With HISS+SOC, we obtain for RbKAlF5 in #47 a calculated VBM–CBM gap of 9.59 eV.
Calculations on CaMgAsCl in R-3m (at 6 GPa) with MACE-MPA-0+D3(BJ) (machine-learned potential) (remark: without LO-TO splitting) yield a top zone-centre optical mode of 318 cm^-1.
Calculations on VMnAs in #129 with HSE06 hybrid DFT yield an average volume per atom of 15.2 Å³/atom. As measured, it has a volume of 14.97 Å³/atom (diffraction).
With HSE06+D3(BJ), we obtain for PtZr2S3Se3 in #156 (remark: without LO-TO splitting) a top zone-centre optical mode of 350 cm^-1.
With HSE06 hybrid DFT, we obtain for Zn5Se4Te in I-4m2 (-2% biaxial strain in the (100) plane) a lattice constant c of 28.31 Å, a D_calc of 5.404 g/cc, an avg. NN distance r_NN of 2.468 Å, a minimum first-shell distance around Te of 2.589 Å, a longest Te–neighbour distance in the first coordination sphere of 2.601 Å and an out-of-plane strain normal to (100) of 1.530 %.
Calculations on TiCr2 in #227 (+1.12% shear strain between [001] and [110]) with PET-OMat-S (machine-learned potential) (remark: without LO-TO splitting) yield a top zone-centre optical mode of 414 cm^-1.
With PET-OMat-S (machine-learned potential), we obtain for chromium disilicide (CrSi2) in #70 (+1% biaxial strain in the (001) plane) an E_strained − E_unstrained of 2.097 meV/atom and a ⟨σ_∥⟩ (tension positive) of 2.777 GPa.
With HSE06 hybrid DFT, we obtain for BaSrCdTeO6 in #8 (on the lattice of BaSrZnTeO6) a calculated VBM–CBM gap of 3.89 eV.
With rVV10, we obtain for Hf2TiTe6 in #148 a bulk modulus B_0 of 30 GPa.
With r2SCAN+rVV10+SOC, we obtain for SrCd4Se2S3 in Immm a calculated minimum direct band gap of 1.142 eV.
Calculations on 1T-hafnium diselenide with rev-vdW-DF2 yield an average volume per atom of 24.9 Å³/atom.
Calculations on SrMgZn2H8 in Cmmm with DFT (PBEsol) yield a highest Gamma-point phonon wavenumber of the calculated cell of 1665 cm^-1.
Calculations on NbCoSi in #216 (+3% uniaxial strain along [111]) with rSCAN yield a calculated minimum direct band gap of 1.288 eV.
With sX-LDA, we obtain for InGa5P5Sb in #156 (-1.2% biaxial strain in the (0001) plane) an average volume per atom of 21.7 Å³/atom.
Calculations on Ba6InGaO10 in #121 (+3% biaxial strain in the (001) plane) with CHGNet 0.3.0 (machine-learned potential) (remark: without LO-TO splitting) yield a top zone-centre optical mode of 556 cm^-1.
Calculations on ZnGeO3 in C2/c with HSE06 hybrid DFT yield a calculated VBM–CBM gap of 3.87 eV.
With HSE06 hybrid DFT, we obtain for In3GaSb4 in #115 a calculated VBM–CBM gap of 0.27 eV.
Calculations on KAgO2 in #15 with r2SCAN+D3(BJ) yield an average volume per atom of 19.1 Å³/atom.
With HSE06+BSE, we obtain for TeSO4 in #46 a binding energy E_b of the lowest-energy direct exciton of 0.671 eV, an excitation energy of the lowest-lying bright excitonic state of 4.031 eV and a n(589 nm) with excitonic effects of 2.216.
With HSE06 hybrid DFT, we obtain for Y2C in P-3m1 a near-Fermi-level density of states (DOS, window half-width ≈ 0.2 eV) of 0.642 states/eV per atom and a mean Fermi velocity ⟨v_F⟩ of 2.624 10⁵ m/s.
With DFT-LDA, we obtain for Na2LiTlI4 in #65 (remark: without LO-TO splitting) a top zone-centre optical mode of 209 cm^-1.
With TM, we obtain for Ba2AuSb in #225 (+3% biaxial strain in the (001) plane) a calculated minimum direct band gap of 0.920 eV.
With HSE06 hybrid DFT, we obtain for CdZn2S2Te in #156 a calculated VBM–CBM gap of 1.23 eV.
Calculations on Ag2Cu3 in #12 with DFT-LDA yield a near-Fermi-level density of states (DOS, window half-width ≈ 0.4 eV) of 0.277 states/eV per atom.
With BEEF-vdW, we obtain for BaFeO3 in #221 (-0.75% biaxial strain in the (001) plane) a calculated VBM–CBM gap of 0.00 eV.
Calculations on LiZrPtGa in #216 (+4.5% biaxial strain in the (001) plane, other dimensions held) with PET-MAD-S 1.6 (machine-learned potential) yield an E_strained − E_unstrained of 48.10 meV/atom and a ⟨σ_∥⟩ (tension positive) of 9.829 GPa.
With r2SCAN meta-GGA, we obtain for Sr3PbTe4 in #123 a unit-cell parameter a of 4.710 Å, a lattice constant c of 13.36 Å, a D_calc of 5.493 g/cc and an avg. NN distance r_NN of 3.317 Å.
Calculations on AgPbCl3 in #6 with TASK (remark: doubtful) yield a hole effective mass (harmonic mean over directions) of 1.474 m₀.
Calculations on Mg2Pb3 in #166 with r2SCAN meta-GGA (remark: doubtful) yield a near-Fermi-level density of states (DOS, window half-width ≈ 0.2 eV) of 0.473 states/eV per atom.
Calculations on SrMg5Pd2 in #71 with optB88-vdW yield a calculated VBM–CBM gap of 0.00 eV.
Calculations on Ga2Te3 in R-3m (on the lattice of In2Te3) with r2SCAN+rVV10 (remark: without LO-TO splitting) yield a top zone-centre optical mode of 167 cm^-1.
With r2SCAN+rVV10, we obtain for Sn2SSe in #31 a ΔH_f of -0.52 eV atom⁻¹.